Simulation summary

With HSE06, we obtain for Fe2W2O9 [No. 15] a cell volume per atom of 12.1 A^3/atom.

Calculations on Ni2Ga2O5 [No. 11] with r2SCAN+U yield a density of 6.27 g/cm^3 and a signed distance to the hull of all other phases (positive above) of 37 meV/atom.

Calculations on CoAl3O6 [No. 155] with r2SCAN yield a cell volume per atom of 8.5 A^3/atom.

Calculations on Ni4Pd11In [No. 139] (double counting: fixed, kelvin: 600) with PBEsol+DMFT at 600 K with a fixed double counting yield a proportion of states on the magnetic ions at the poorer edge of the DMFT band gap, defined as 0 if the gap is absent or set by a broad band of 0.00 %.

With r2SCAN, we obtain for BaSrZrO4 [No. 14] a cell volume per atom of 16.0 A^3/atom.

With r2SCAN, we obtain for BaGa2MoS6 [No. 1] a cell volume per atom of 25.4 A^3/atom.

With r2SCAN, we obtain for BaCaPd2O5 [No. 2] a heat of formation of -1.69 eV per atom.

With r2SCAN, we obtain for SrCrCoPdP3 [No. 7] a heat of formation of -0.70 eV per atom.

With r2SCAN, we obtain for hexagonal VSi2 a cell volume per atom of 12.5 A^3/atom. Experimentally, it has a volume of 12.82 Å³/atom (diffraction).

With r2SCAN+rVV10, we obtain for Nb2VS4 [No. 57] a shear modulus G of 81 GPa and a modulus of elasticity in tension of 194 GPa.

Calculations on Cs10CrAs14O4I2 [No. 1] (start: HSE06) with G₀W₀@HSE06 yield a lowest direct HSE06+G0W0 bandgap of 2.54 eV and a minimum direct gap minus fundamental gap (G0W0 on HSE06) of 0.03 eV.

Calculations on a (11-26)-oriented surface of Zr2Nb4Fe7 [No. 166] with r2SCAN yield a surface energy γ of 2.48 J/m^2.

Calculations on Cd4Fe6Te13 [No. 217] with r2SCAN yield a density of 4.88 g/cm^3, a signed distance to the hull of all other phases (positive above) of 173 meV/atom and a crystal binding energy relative to isolated atoms of 2.78 eV per atom.

Calculations on a (103)-oriented surface of WFeB [No. 62] with r2SCAN yield a surface energy γ of 3.34 J/m^2.

Calculations on MgAl2S4 [No. 115] (ISPIN = 1) with r2SCAN+rVV10 yield a density of 2.69 g/cm^3 and a crystal binding energy relative to isolated atoms of 4.46 eV per atom.

With vdW-DF-cx, we obtain for GaSe [P21/c] a heat of formation of -0.46 eV per atom. Measurements on GaSe (phase not stated) find a formation enthalpy of -161.2 kJ/mol.

Calculations on PtAu2MoO6 [No. 5] with r2SCAN yield a cell volume per atom of 15.2 A^3/atom.

With r2SCAN, we obtain for Zn2ZrO4 [No. 31] a heat of formation of -2.50 eV per atom.

Calculations on PdAs2S4 [No. 166] with r2SCAN+rVV10 yield a net magnetic moment μ of 0.00 Bohr magnetons per atom.

With r2SCAN, we obtain for Ba2MoN2 [Pnma] a density of 5.92 g/cm^3, a crystal binding energy relative to isolated atoms of 4.57 eV per atom and a DOS at the Fermi level of 0.452 per eV per atom.

Calculations on Ni2MoO6 [No. 1] with r2SCAN+U yield a cell volume per atom of 12.3 A^3/atom.

With PBEsol+DMFT at 600 K with a fixed double counting, we obtain for Mn6N [No. 12] a proportion of states on the magnetic ions at the poorer edge of the DMFT band gap, defined as 0 if the gap is absent or set by a broad band of 0.00 %.

Calculations on YNiSn3 [No. 57] with r2SCAN yield a theoretical band gap of 0.00 eV.

With r2SCAN, we obtain for a (201)-oriented surface of Zn5Cr2N7 [No. 9] a surface energy γ of 1.20 J/m^2.

Calculations on a (110)-oriented surface of TiVCrC [No. 129] with r2SCAN yield a workfunction of 4.39 eV.

With r2SCAN+rVV10, we obtain for ZrOSe [No. 129] a heat of formation of -2.68 eV per atom.

Calculations on KTcO(AsO4) [No. 2] with r2SCAN yield a heat of formation of -1.66 eV per atom.

With r2SCAN, we obtain for Ba2Zn3Se5 [No. 119] a heat of formation of -1.38 eV per atom.

Calculations on Mo3Mn6InSi2 [No. 71] (ISPIN = 1) with r2SCAN yield a heat of formation of 0.10 eV per atom.

With r2SCAN, we obtain for CaNb3O6 [No. 71] a heat of formation of -2.88 eV per atom.

Calculations on CuZn2O3 [Pm] with r2SCAN yield a site magnetic moment (max.) of 0.60 μ_B, a magnetization of 0.00 T and an energy advantage of parallel spin alignment over the best alternative arrangement of -58 meV per magnetic atom.

Calculations on Mg3ZrO5 [No. 2] with r2SCAN yield a net magnetic moment μ of 0.00 Bohr magnetons per atom.